Simulation summary

| compound | space group | system | theory | remark | result | expt. |
|---|---|---|---|---|---|---|
| MoReS4 | - | neutral Mo vacancy in a sheet, 36-atom cell | DFT (PBEsol) | - | near-Fermi-level density of states (DOS, window half-width ≈ 0.4 eV) 0.173 states/eV per atom | - |
| (010)-oriented orthorhombic CoNiCu surface | Imm2, orthorhombic | film thickness 5.4 Å | DFT (PBEsol) | - | workfunction 4.6 eV | - |
| BiSbTe3 | R3m | sheet, 3 layers | PBE+D3(BJ) | doubtful | EA 4.4 eV | - |
| cubic Li2Pt3B | P4_332, cubic | - | DFT (PBEsol) | - | lattice parameter a 6.756 angstrom; density ρ 13.14 g/cm^3; average nearest-neighbor distance 2.290 angstrom; shortest interatomic distance 2.148 angstrom | a = 6.755 Å (filled β-Mn type) |
| (11-20)-oriented AlB2-type vanadium diboride surface | P6/mmm, hexagonal | film thickness 9.0 Å | MACE-MPA-0 (machine-learned potential) | - | surface energy γ 3.4 J m⁻² | - |
| (0001)-oriented hexagonal close-packed titanium surface | - | film thickness 20.9 Å | r2SCAN meta-GGA | - | near-Fermi-level density of states (DOS, window half-width ≈ 0.2 eV) 1.209 states/eV per atom | - |
| tetragonal Al2NP | P-4m2, tetragonal | - | PBE0@PBE | - | theoretical direct gap E_g,dir 3.233 eV | - |
| AlCu | R-3m | Fe substituting for Cu, 1 in 16 | PET-OMat-S (machine-learned potential) | - | substitution energy 0.2 eV | - |
| Si2GeSn | R3m | - | revPBE | - | theoretical electronic band gap 0.0 eV | - |
| (11-20)-oriented rhombohedral CdSnSbBi surface | R3m, rhombohedral | film thickness 9.4 Å | PBE+D3(BJ) | doubtful: it includes the strain energy of another functional's geometry | surface energy γ 0.5 J m⁻² | - |
| (110)-oriented cubic zinc telluride surface | F-43m, cubic | film thickness 17.5 Å | DFT (PBE) | - | theoretical electronic band gap 1.4 eV | bulk ZnTe (F-43m): band gap 2.26 eV |
| cubic TiNbCo4 | F-43m, cubic | neutral Ti antisite on the Co site (Ti_Co), 24-site supercell | DFT (PBE) | doubtful | M_tot per cell 0.427 Bohr magnetons; highest spin magnetic moment among all atomic sites 0.045 Bohr magnetons | - |
| rock-salt niobium carbide | Fm-3m, cubic | - | r2SCAN meta-GGA | doubtful: it includes the strain energy of another functional's geometry | ΔH_f -0.7 eV atom⁻¹ | formation enthalpy -140.45 kJ/mol (298 K) |
| tetragonal ordered Nb0.5Ta0.5Mo | I4/mmm, tetragonal | neutral Mo antisite on the Ta site (Mo_Ta), (001) biaxial strain ε = -3%, 32-atom cell, relative to the pure elements | MACE-MPA-0 (machine-learned potential) | - | defect formation energy 0.0 eV | - |
| ordered GeTe0.25Se0.75 | - | atomically thin sheet | DFT-LDA | - | ionization potential 4.3 eV | - |
| orthorhombic Hg5S2Se2Te | Imm2, orthorhombic | - | PET-OMat-S (machine-learned potential) | - | ΔH_f -0.1 eV atom⁻¹ | - |
| InGa5P6 | Cm | (010) surface, 17.5 Å film | HSE06@PBE | - | ionization potential 5.7 eV | - |
| Si2CGe | P3m1 | - | DFT-LDA | - | near-Fermi-level density of states (DOS, window half-width ≈ 0.4 eV) 0.142 states/eV per atom | - |
| rhombohedral TiCrC2 | R-3m, rhombohedral | neutral Ti antisite on the Cr site (Ti_Cr), 28-atom cell, μ_i = μ_i(pure element) | DFT (PBEsol) | - | defect formation energy -1.7 eV | - |
| Al3P2As | I-4m2 | (100) surface, 3.9 Å film | DFT (PBE) | - | surface energy γ 0.7 J m⁻² | - |
| monoclinic AlIn3P2Sb2 | Cm, monoclinic | - | PET-MAD-S 1.6 (machine-learned potential) | - | volume per atom 29 Å³ per atom | - |
| monoclinic ordered GeS0.5Se0.5 | P2_1/m, monoclinic | - | DFT-LDA | - | electron band mass 0.17 m_0 | - |
| VMoNi4 | C2/m | (100) surface, 6.3 Å film | DFT (PBE) | - | surface energy γ 2.2 J m⁻² | - |
| rhombohedral NbMoAl10 | R-3, rhombohedral | - | r2SCAN meta-GGA | - | near-Fermi-level density of states (DOS, window half-width ≈ 0.4 eV) 0.211 states/eV per atom | - |